revPBE run on Cs2CuAlCl6 (P4/mmm) finished: theoretical band gap = 0.00 eV
DFT (PBE) run on AgPd (P3m1), (11-20) biaxial strain, ε = -2.4% finished: theoretical band gap = 0.00 eV
DFT (PBE) run on sodium bismuth fluoride (R-3m) finished: theoretical band gap = 4.47 eV
DFT (PBE) run on TiSnS4, sheet, cell parameters taken from ZrSnS4 finished: theoretical band gap = 0.26 eV
PBE0 run on aluminum phosphide (P6_3/mmc) finished: theoretical band gap = 1.84 eV [lab value: AlP (zincblende, F-43m): band gap 2.43 eV (300 K, indirect)]
HSE06 hybrid DFT run on Al2AsP (P3m1) finished: theoretical band gap = 2.32 eV
HSEsol run on Zr3Si3N8 (P-6) finished: theoretical band gap = 3.17 eV
HSE06@PBE run on cubic perovskite barium zirconate finished: theoretical band gap = 5.05 eV [lab value: band gap 5.0 eV (perovskite, powder, optical spectroscopy)]
HSE06@PBE run on Zn2SeTe (P3m1) finished: theoretical band gap = 1.22 eV [lab value: ZnSe0.5Te0.5 (alloy, F-43m): band gap 2.12 eV]
PW91 run on lanthanum lutetium oxide (P3m1) finished: theoretical band gap = 4.11 eV [lab value: LaLuO3 (perovskite, Pnma): optical gap 5.6 eV]
DFT (PBE) run on ZrGeSi4N8 (Pm), -3.6% equibiaxial strain in (001), other strain components zero finished: theoretical band gap = 2.46 eV
B3LYP run on CdHgSSe (P3m1), (0001) biaxial strain, ε = -1% finished: theoretical band gap = 1.01 eV
PBE0@PBE run on beta-GaSe (P63/mmc) finished: theoretical band gap = 2.26 eV [lab value: band gap 2.0 eV]
mBJ run on NaHgSb (P6_3/mmc) finished: theoretical band gap = 0.00 eV
HSE06@PBE run on InGa3Al2Sb6 (Cm), -2.4% strain along [010], no Poisson relaxation finished: theoretical band gap = 0.87 eV
HSE06@PBE run on LuAP (P6_3/mmc), (10-10) biaxial strain, ε = -0.5% finished: theoretical band gap = 5.50 eV
PBE0@PBE run on Mg2In2O5 (C2/m) finished: theoretical band gap = 4.07 eV
HSE06@PBE run on lithium tetrafluoroaluminate (Cmmm) finished: theoretical band gap = 9.95 eV
revTPSS run on SrCaSn2O6 (Fm-3m), P = 2.5 GPa finished: theoretical band gap = 1.82 eV
PBE0@PBE run on K3GaP2 (C2/c) finished: theoretical band gap = 2.58 eV
DFT (PBEsol) run on Ti3VWC5 (R3m), shear strain of +4.5% between the [0001] and [1-100] directions finished: theoretical band gap = 0.00 eV
SCAN run on CdCl2-type nickel chloride (R-3m), P = 3 GPa finished: theoretical band gap = 2.34 eV [lab value: NiCl2 (R-3m) at ambient pressure: band gap 4.7 eV (single crystal, 100 K, photoconductivity)]
DFT (PBE) run on ScAlO3 (R3c), +1.6% biaxial strain in the (0001) plane finished: theoretical band gap = 4.64 eV
HSE06@PBE run on YAl3O6 (C2/m), -2.4% biaxial strain in the (001) plane finished: theoretical band gap = 6.64 eV